Computed values

DFT (r2SCAN) predicts that a 2D form of Sb$_{2}$SeTe$_{2}$ (remark: doubtful) has an ionization potential of 5.57 eV.

DFT (r2SCAN) predicts that the (11-20) surface of In2NP (P3m1) (9.7 Å film) has an ionization potential of 5.19 eV.

HSE06@PBE gives a 2D form of rhombohedral MoS$_{2}$ (2 layers) (remark: doubtful) an ionization potential of 5.53 eV. Experimentally, MoS2 (2H monolayer, P63/mmc) has an ionisation energy of 6.02 eV (monolayer, UPS).

PBE+D3(BJ) predicts that a 2D form of BiSbSe$_{2}$Te (#160) (3 layers) has an ionization potential of 5.25 eV.